Simulation summary

Calculations on orthorhombic zinc metasilicate (Pnma, #62) with PBE0 yield a computed direct band gap of 6.65 eV, a density of 5.71 g/cc and an energy above the lowest-energy combination of other phases of 265 meV atom⁻¹. As measured, ZnSiO3 (amorphous) has a density of 3.86 g/cm³ (glass).
With isotropic Eliashberg theory in r2SCAN, we obtain for cubic ScZr3 (Pm-3m, #221) a r2SCAN-based critical temperature within the isotropic Migdal–Eliashberg formalism of 14.6 K.
Calculations on BiSnSbO6 (P312) with HSE06 hybrid DFT yield a computed direct band gap of 3.88 eV and a computed fundamental gap including spin–orbit effects of 3.02 eV. When BiSnSbO6 (cubic pyrochlore, Fd-3m) is measured, the band gap is 2.83 eV (powder, UV-vis diffuse reflectance).
Calculations on tetragonal Ta9MnFe10Sb10 (P-4m2, #115) with r2SCAN meta-GGA (remark: the magnetic order is undecided) yield a magnetic moment per atom of 0.07 μ_B/atom.
With HSE06 hybrid DFT, we obtain for NaPbLaTe3 (Imm2) a computed direct band gap of 2.20 eV.
Calculations on the (10-1) surface of Nb6C5N (C2/m) with r2SCAN meta-GGA yield an E_vac − EF of 3.47 eV.
With PBEsol, with HSE06's band energies, we obtain for tetragonal InAl2Sb3 (P-4m2, #115) (carriers: holes) a relative contribution of acoustic modes to the resistivity of holes, to the nearest 5% of 15 % and a m*_DOS,h (HSE06 bands) of 0.31 mₑ.
With r2SCAN meta-GGA, we obtain for orthorhombic Ca3Hg3Sb4 (Cmc21, #36) a density of 6.83 g/cc, an energy above the lowest-energy combination of other phases of 12 meV atom⁻¹, an atomisation energy per atom of 2.44 eV per atom and an electronic DOS g(EF) of 0.04 per eV per atom.
With r2SCAN meta-GGA, we obtain for cubic manganese telluride (Pm-3m, #221) a magnetic moment per atom of 0.00 μ_B/atom.
Calculations on PbDyBi3Si3O13 (P21) with HSE06 hybrid DFT (remark: 4f levels left out) yield a computed direct band gap of 4.41 eV.
With r2SCAN+rVV10, we obtain for rhombohedral NaMo3Tc3Te6Se2 (R3, #146) a V/N of 23.7 Å3/atom.
Calculations on orthorhombic CoNi2Si6 (Immm, #71) with r2SCAN, harmonic yield a min ω_opt(Γ) (r2SCAN, < 0 if imaginary) of 155 cm-1, an ω_max(Γ) (r2SCAN, no LO-TO splitting) of 411 cm-1, a lowest r2SCAN phonon frequency at zone-boundary points q = G/2 (negative if imaginary) of 93 cm-1, a most negative vibrational frequency with the r2SCAN meta-GGA (0 if all frequencies are real) of 0 cm-1, a maximum phonon frequency (r2SCAN) of 447 cm-1 and an average phonon frequency (r2SCAN) of 301 cm-1.
Calculations on NiCu5Zn2 (I4/mmm) with r2SCAN meta-GGA yield a magnetic moment per atom of 0.00 μ_B/atom.
Calculations on triclinic Cs2AgNbTe4 (P-1, #2) with HSE06 hybrid DFT yield a computed band-gap energy of 1.61 eV.
Calculations on monoclinic LiCdTiNbO6 (Pc, #7) with HSE06 hybrid DFT yield a computed direct band gap of 4.37 eV, a computed fundamental gap including spin–orbit effects of 4.36 eV, a density of 5.36 g/cc and an energy above the lowest-energy combination of other phases of 49 meV atom⁻¹.
With r2SCAN meta-GGA, we obtain for rhombohedral HfTi2Nb4Mo (R-3m, #166) a V/N of 17.8 Å3/atom.
With phonons alone in r2SCAN, at 300 K, we obtain for tetragonal YZr4C4O (I4/m, #87) (spin-orbit: if heavy) a ρph(300 K) of 20.94 μΩ cm and an electronic mean free path ℓ at room temperature from r²SCAN, with any spin–orbit coupling correction included of 11.3 nm.
With Ziman's formula (on r2SCAN's electron-phonon coupling, with PBEsol's spin-orbit correction), we obtain for hexagonal Co3SnGe2 (P6/mmm, #191) (spin-orbit: if heavy) a d ln ρe-ph/dT at room temperature (r2SCAN, SOC-corrected where applicable) of 0.364 % per K.
Calculations on tetragonal AlBN2 (P-4m2, #115) with HSE06 hybrid DFT yield a V/N of 8.0 Å3/atom.
With rev-vdW-DF2, we obtain for GeAs4 (R-3m) a magnetic moment per atom of 0.00 μ_B/atom.
With r2SCAN meta-GGA, we obtain for orthorhombic Pr2CdSn4 (Pnma, #62) (remark: 4f moments left out) a magnetic moment per atom of 0.00 μ_B/atom.
Calculations on monoclinic Gd2CuTiO6 (P21/m, #11) with r2SCAN meta-GGA yield a maximum magnetic moment on an individual atom of 6.86 μB, a magnetization of 0.00 T and an E(lowest non-FM order) − E(FM) of -22 meV per magnetic atom.
With r2SCAN meta-GGA, we obtain for orthorhombic TaNb3C4 (Cmmm, #65) a ΔHf of -0.65 eV per atom.
Calculations on cubic PdAlSi (F-43m, #216) with r2SCAN meta-GGA yield a ΔHf of -0.50 eV per atom.
Calculations on rhombohedral Cu3Au3Ta2Te8 (R3m, #160) (temperature: 300) with Boltzmann equation in r2SCAN yield an average lattice thermal conductivity at room temperature from the Boltzmann transport equation with r2SCAN of 1.81 W/(m K), a lowest principal lattice thermal conductivity at room temperature from the phonon Boltzmann equation with r2SCAN force constants of 1.79 W/(m K), a max/min LTC anisotropy at room temperature (DFT-r2SCAN + BTE) of 1.03, an average phonon broadening relative to mode frequency at room temperature from the BTE with the r2SCAN functional of 2.62 % and a ratio of coherence conductivity κc to total lattice thermal conductivity κL at room temperature (BTE with the r2SCAN functional) of 2.83 %.
Calculations on monoclinic Ba4Pt5Cd (C2/m, #12) with r2SCAN meta-GGA yield a V/N of 26.2 Å3/atom.
Calculations on monoclinic Cd3Zn5Br16 (C2, #5) with r2SCAN+rVV10 yield a modulus of elasticity in shear of 7 GPa and a Young's modulus (Y) of 18 GPa.
Calculations on the tetragonal SrPd2Al2 (100) surface (I4/mmm, #139) with r2SCAN meta-GGA yield a surface energy γ of 1.04 J/m2.
With r2SCAN meta-GGA, we obtain for the orthorhombic KFeOS (010) surface (Cmcm, #63) a surface energy γ of 0.24 J/m2.
With r2SCAN+rVV10, we obtain for monoclinic Ni2RhIr2 (C2/m, #12) a V/N of 12.7 Å3/atom.
With r2SCAN+rVV10, we obtain for the monoclinic Sr2PH (102) surface (P21/c, #14) an ionization potential (IP) of 3.29 eV.
Calculations on lithiated spinel lithium cobalt oxide with r2SCAN meta-GGA yield a bulk modulus B0 of 175 GPa. In the lab, LiCoO2 (layered rhombohedral (O3), R-3m) shows a bulk modulus of 141 GPa (powder, 300 K, high-pressure synchrotron XRD).